1. LuPd2Sn [Fm-3m], +0.75% shear strain between [001] and [110]: MACE-MPA-0 (machine-learned potential) (remark: without LO-TO splitting) top zone-centre optical mode 136 cm^-1
2. Ti2GaB6 [R-3m]: PET-OMat-S (machine-learned potential) (remark: without LO-TO splitting) top zone-centre optical mode 917 cm^-1
3. Ba2CuAu [P6_3/mmc], -0.75% uniaxial strain along [1-100]: GGA-PBEsol (remark: without LO-TO splitting) top zone-centre optical mode 151 cm^-1
4. In3AlNAs3 [Pmm2], at 2 GPa: r²SCAN (remark: without LO-TO splitting) top zone-centre optical mode 440 cm^-1
5. ZnGe4O9 [C2]: r²SCAN (remark: without LO-TO splitting) top zone-centre optical mode 933 cm^-1
6. Ag4TeS7 [P1], +2.4% biaxial strain in the (001) plane: GGA-PBEsol (remark: without LO-TO splitting) top zone-centre optical mode 409 cm^-1
7. Co2C [Pnnm], -2.4% uniaxial strain along [100]: GGA-PBEsol (remark: without LO-TO splitting) top zone-centre optical mode 720 cm^-1
8. Hf2TiTe6 [R-3]: rVV10 (remark: without LO-TO splitting) top zone-centre optical mode 203 cm^-1
9. Ba2ZnSeO6 [Fm-3m], +1.2% biaxial strain in the (001) plane: GGA-PBEsol (remark: without LO-TO splitting) top zone-centre optical mode 611 cm^-1
10. SrMg2Ti2O7 [Imm2], -1% uniaxial strain along [100]: r²SCAN (remark: without LO-TO splitting) top zone-centre optical mode 778 cm^-1
11. NbIr3 [P6_3/mmc]: PET-OMat-S (machine-learned potential) (remark: without LO-TO splitting) top zone-centre optical mode 206 cm^-1
12. open-framework Si (Si24) [Cmcm], +1% biaxial strain in the (010) plane: HSE (remark: without LO-TO splitting) top zone-centre optical mode 536 cm^-1; vs experimental value: unstrained Si (diamond cubic, Fd-3m): highest zone-centre phonon = 520 cm⁻¹ (single crystal, micro-Raman)
13. GaAl3As2Bi2 [P3m1]: r²SCAN (remark: without LO-TO splitting) top zone-centre optical mode 350 cm^-1
14. AgInTe2 [I-42d], at 2 GPa: HSE (remark: without LO-TO splitting) top zone-centre optical mode 177 cm^-1; vs experimental value: AgInTe2 (I-42d) at ambient pressure: highest zone-centre phonon = 168 cm⁻¹ (far-infrared reflectivity)
15. HfPdCuSn2 [I-4m2]: vdW-DF-cx (remark: without LO-TO splitting) top zone-centre optical mode 233 cm^-1
16. IrSnTe [P2_1/c], on the lattice of IrSnSe: r²SCAN (remark: without LO-TO splitting) top zone-centre optical mode 265 cm^-1
17. Sn4CdPbS2Te4 [Cm]: r²SCAN (remark: without LO-TO splitting) top zone-centre optical mode 255 cm^-1
18. Ag3AlGa2O6 [C2/m], on the lattice of Na3AlGa2O6: r²SCAN (remark: without LO-TO splitting) top zone-centre optical mode 649 cm^-1
19. CoInSi [P2_1/m], +3% biaxial strain in the (010) plane: GGA-PBEsol (remark: without LO-TO splitting) top zone-centre optical mode 408 cm^-1
20. HRhS2 [Pmn21], +2% biaxial strain in the (010) plane: PET-OMAD-S+D3(BJ) (machine-learned potential) (remark: doubtful: it relaxed to a cell whose proportions differ from the given one's by over 8%; without LO-TO splitting) top zone-centre optical mode 2468 cm^-1
21. Mn [R-3m], +2% biaxial strain in the (0001) plane: r²SCAN (remark: without LO-TO splitting) top zone-centre optical mode 288 cm^-1
22. Au3Zn [P4/mmm]: HISS (remark: without LO-TO splitting) top zone-centre optical mode 169 cm^-1
23. tetragonal Cu2CdGeSe4, -3.6% biaxial strain in the (001) plane: r²SCAN (remark: without LO-TO splitting) top zone-centre optical mode 274 cm^-1; vs experimental value: unstrained Cu2CdGeSe4 (Pmn21): highest zone-centre phonon = 277 cm⁻¹ (powder, 295 K, micro-Raman)
24. Rb2PdS2 [Immm], on the lattice of K2PdS2: r²SCAN (remark: without LO-TO splitting) top zone-centre optical mode 338 cm^-1
25. cubic AlSb: HSE (remark: without LO-TO splitting) top zone-centre optical mode 319 cm^-1; vs experimental value: highest zone-centre phonon = 319 cm⁻¹ (infrared reststrahlen reflectivity)
26. Na2AcLuTe4 [P2/m]: MACE-MPA-0+D3(BJ) (machine-learned potential) (remark: without LO-TO splitting) top zone-centre optical mode 183 cm^-1
27. KCuInGaTe4 [I-4]: PET-OMAD-S (machine-learned potential) (remark: without LO-TO splitting) top zone-centre optical mode 208 cm^-1
28. Cs2K2Cd2Te3Se [C2]: GGA-PBEsol (remark: without LO-TO splitting) top zone-centre optical mode 228 cm^-1
29. CdZn3Se3Te [Pmm2], +2.4% uniaxial strain along [010]: PET-OMat-S (machine-learned potential) (remark: without LO-TO splitting) top zone-centre optical mode 207 cm^-1
30. Pd2CuSn4 [R-3m], at 3 GPa: GGA-PBEsol (remark: without LO-TO splitting) top zone-centre optical mode 237 cm^-1
31. MgHfZnGa [Pmmm]: r²SCAN (remark: without LO-TO splitting) top zone-centre optical mode 298 cm^-1
32. InGaAl4N6 [Cm]: r²SCAN (remark: without LO-TO splitting) top zone-centre optical mode 785 cm^-1